Rh₂CoTe₆ in C2/m
functional: r2SCAN+rVV10
K0: 56 GPa

Nb₁₀CaO₁₈ in Pc
functional: r2SCAN
electron density-of-states effective mass: 1.2 m_0
NC (300 K): 3.2e+19 cm⁻³
energy separation between the two lowest conduction bands: 0.38 eV
hole effective mass: 2.5 m_0
hole DOS effective mass: 2.3 m_0
effective valence band density of states (300 K): 8.9e+19 cm⁻³

tin(II) oxide in Pmn2₁
functional: r2SCAN+rVV10
K0: 21 GPa
measured: SnO (P4/nmm): bulk modulus = 35 GPa (powder, energy-dispersive X-ray diffraction under pressure)

MgRhAu in Cm
functional: r2SCAN
V/N: 15.8 Å^3/atom